Computed values

| crystal | space group | case | method | remark | theoretical energy band gap [eV] | observed |
|---|---|---|---|---|---|---|
| Pt5Al | P-62m | on the lattice of Pt5In | r2SCAN | - | 0.00 | - |
| orthorhombic Ta₂O₅ | Cmmm | +3.6% shear strain between [100] and [010] | LDA | - | 2.15 | unstrained Ta2O5 (phase not stated): band gap 4.0 eV |
| rhombohedral ordered Mg₀.₂Zn₀.₈Se₀.₄Te₀.₆ | R3m | +2% uniaxial strain along [1-100], other dimensions held | HSE06 | - | 1.47 | - |
| SrPbO2 | Pmc21 | - | SCAN+rVV10 | - | 1.53 | - |
| monoclinic Rb₂PbCd₂Se₄ | C2/m | +1% uniaxial strain along [010] | WC | - | 1.21 | - |
| tetragonal CuGa₃As₂Se₂ | P-4m2 | - | HSE06 | - | 0.93 | - |
| tetragonal TaTiWMo | P4mm | - | PBEsol | - | 0.00 | - |
| rhombohedral Pb₃Zn₂Se₅ | R3m | - | r²SCAN+rVV10 | - | 1.05 | - |
| CdI2-type HfS₂ | - | - | r²SCAN+D3(BJ) | - | 1.36 | band gap 1.96 eV (1T octahedral layered) |
| Ta2Ti4CN2 | C2 | - | AM05 | - | 0.00 | - |
| trigonal RhPtNiAl₃ | P3m1 | -3% biaxial strain in the (0001) plane | HSE06 | - | 0.00 | - |
| cubic PoO₂ | Fm-3m | - | WC | - | 1.54 | - |
| RbHS | P21/m | -0.75% biaxial strain in the (010) plane | PBEsol+SOC | - | 2.99 | - |
| monoclinic K₂TeBr₃Cl₃ | Cm | - | PBEsol | - | 2.27 | - |
| orthorhombic BaCu₄As₂ | Cmmm | -1.2% biaxial strain in the (100) plane | HSE12s+SOC | - | 0.00 | - |
| rhombohedral Sc₂Rh₃Ge | R-3m | - | r²SCAN+SOC | - | 0.00 | - |
| monoclinic Ba₄Y₃LuO₁₀ | Cm | - | r2SCAN | - | 3.13 | - |
| tetragonal Li₂SrGeS₄ | I-42m | - | DD-r²SCANH | - | 3.93 | band gap 3.75 eV (tetragonal) |
| orthorhombic PtGeS | Pca2₁ | - | evGW0@PBEsol | - | 1.46 | - |
| tetragonal ordered Mg₀.₂Hg₀.₈Se | I-4m2 | - | r2SCAN | - | 0.00 | - |
| rhombohedral MgZn₂S₃ | R3m | - | r²SCAN50 | - | 6.42 | - |
| tetragonal MnGaAl | P4₂/mmc | - | HSE12s | - | 0.00 | - |
| orthorhombic Ge | Cmcm | - | HSE06 | - | 0.77 | - |
| tetragonal Ti₄TaCo₃ | P4/mmm | - | PBEsol | - | 0.00 | - |
| tetragonal ordered Mg₀.₈Zn₀.₂O | I4/mmm | +2.4% biaxial strain in the (001) plane | r2SCAN | - | 3.48 | - |
| HfOTe | P4/nmm | - | HSE06 | - | 1.60 | - |
| hexagonal Ti₆Ga₂As | P-62m | - | HSE06 | - | 0.00 | - |
| trigonal RbLiZnTe₂ | P3m1 | - | CAM-B3LYP | - | 4.07 | - |
| monoclinic Cd₃HgZn₂Te₃Se₃ | Cm | - | HSE06 | - | 1.09 | - |
| Zn5S2Se2Te | R3m | +3% biaxial strain in the (10-10) plane | HSE06 | - | 0.81 | - |
| cubic Ba₂RuAlO₆ | Fm-3m | - | HSE06 | not the ground state | 1.88 | - |
| tetragonal ZrV₃Ru₄ | P4/mmm | - | HSE06 | - | 0.00 | - |